formula; space group; case; theory; remark; result; expt.
LaHTeS; No. 6; -; HSE06 hybrid DFT; -; computed bandgap 2.70 eV; -
TiMo2TaSi4; Pmm2; +3% uniaxial strain along [010], other dimensions held; HISS; -; "average DOS within approximately ±0.2 eV of the Fermi level 0.292 states/eV per atom; strain-induced change in total energy 15.21 meV atom⁻¹; longitudinal stress in uniaxial tension (+) or compression (−) 11.23 GPa"; -
Cr2CaAs2; No. 164; -; SCAN; not the ground state; magnetic moment 1.60 Bohr magnetons per atom; -
NiPdCaP2; No. 119; ε_[001] = +1.2%, uniaxial; HSE06 hybrid DFT; without LO-TO splitting; ω_max(Γ) 420 cm⁻¹; -
AlInZnS4; No. 82; -; DFT (PBEsol); -; bulk modulus B 43 GPa; -
Pb3HgS4; No. 215; -; HSE06 hybrid DFT; -; formation energy from the elements -0.30 eV per atom; -
LaAs2O4Br; No. 123; -; HSE06 hybrid DFT; -; volume per atom 15.5 Å³ per atom; -
strontium selenate; No. 88; -0.75% equibiaxial strain in (001); r2SCAN meta-GGA; without LO-TO splitting; ω_max(Γ) 879 cm⁻¹; -
NiPt2W; No. 139; -; rev-vdW-DF2; -; formation energy from the elements -0.25 eV per atom; -
B2NP; No. 115; -3% equibiaxial strain in (110); r2SCAN meta-GGA; -; computed bandgap 1.20 eV; -
Al3Ga2In2P7; No. 160; -; DFT (PBEsol); doubtful; "average electronic part of the relative permittivity 9.745; average κL at room temperature 27.94 W/m-K; lattice thermal conductivity κ⊥ (normal to c) at room temperature 34.77 W/m-K; c-axis lattice thermal conductivity at room temperature 14.27 W/m-K; average lattice thermal conductivity of the isotopically pure crystal at room temperature 28.49 W/m-K; long-wavelength index of refraction (isotropic average) 3.122"; -
HfBaAs2; No. 166; -; DFT (PBEsol); -; "average DOS within approximately ±0.2 eV of the Fermi level 0.188 states/eV per atom; Fermi-surface average of vF 5.888 10⁵ m/s; VRH shear modulus G 40.14 GPa; Young's modulus (Voigt–Reuss–Hill average) 101.1 GPa; elastic tensor component C11 114.0 GPa; elastic tensor component C12 33.81 GPa"; -
Al2PbS4; No. 97; -; HISS; -; conduction-band effective mass 0.29 m₀; -
Ga2CO; No. 115; -; PBE0-1/3; -; computed lowest direct band-gap energy E_dir 3.221 eV; -
CdZn3Ca4Si4; No. 44; -; r2SCAN meta-GGA; doubtful: the cell and its end members may not have kept one structure; ΔE_mix vs. P63/mmc CaZnSi and P63/mmc CaCdSi 10.89 meV atom⁻¹; -
ordered PbS0.4Te0.6; No. 12; -; PET-OMat-S (machine-learned potential); -; "VRH shear modulus G 19.74 GPa; Young's modulus (Voigt–Reuss–Hill average) 50.86 GPa; isotropic Poisson ratio (VRH) 0.288; aggregate compressional wave velocity VP 2.930 km/s; aggregate shear-wave velocity VS 1.598 km/s; θD^el 167.4 K"; -
B1 aluminium nitride; -; -1.5% equibiaxial strain in (111); MEAM (force field); -; volume per atom 8.3 Å³ per atom; unstrained AlN (P63mc): volume = 10.43 Å³/atom (diffraction)
MgCdSi2P4; I-4; -; r2SCAN meta-GGA; -; "harmonic average of the effective mass of holes over crystal directions 0.367 m₀; frequency of the highest optical mode at Γ in the computed cell 479.4 cm⁻¹; ΔE_mix vs. I-42d CdSiP2 and I-42d MgSiP2 -2.075 meV atom⁻¹"; -
BeZnS2; R3m; -1.6% biaxial strain in the (0001) plane; DD-RSH-CAM; -; computed lowest direct band-gap energy E_dir 5.030 eV; -
AlB2N3; I-4m2; -; r2SCAN meta-GGA; -; "unit cell dimension a 2.713 Å; lattice parameter c 11.89 Å; crystallographic density Dx 3.440 g/cm³; avg. NN distance rNN 1.649 Å; shortest B nearest-neighbour distance 1.613 Å; longest B–neighbour distance in the first coordination sphere 1.620 Å"; -
WMnIrRh; I-4m2; -; r2SCAN meta-GGA; not the ground state; "average DOS within approximately ±0.2 eV of the Fermi level 0.698 states/eV per atom; Fermi-surface average of vF 4.015 10⁵ m/s; spin polarisation of the electronic states near the Fermi level -29.48 %; highest spin moment of any atom 3.645 Bohr magnetons"; -
dimagnesium silicate; No. 164; -; r2SCAN+D3(BJ); -; static dielectric constant 7.2; Mg2SiO4 (forsterite, Pnma): static permittivity = 6.22 (298 K)
Al4SrBaS4Se4; No. 21; -; HSE12s; -; "harmonic average of the effective mass of holes over crystal directions 0.793 m₀; VRH shear modulus G 19.97 GPa; Young's modulus (Voigt–Reuss–Hill average) 50.08 GPa; frequency of the highest optical mode at Γ in the computed cell 492.8 cm⁻¹; ΔE_mix vs. Cccm BaAl2S2Se2 and Cccm SrAl2S2Se2 2.416 meV atom⁻¹; isotropic Poisson ratio (VRH) 0.254"; -
Ni5Ta; No. 65; -; r2SCAN+rVV10; -; volume per atom 11.4 Å³ per atom; -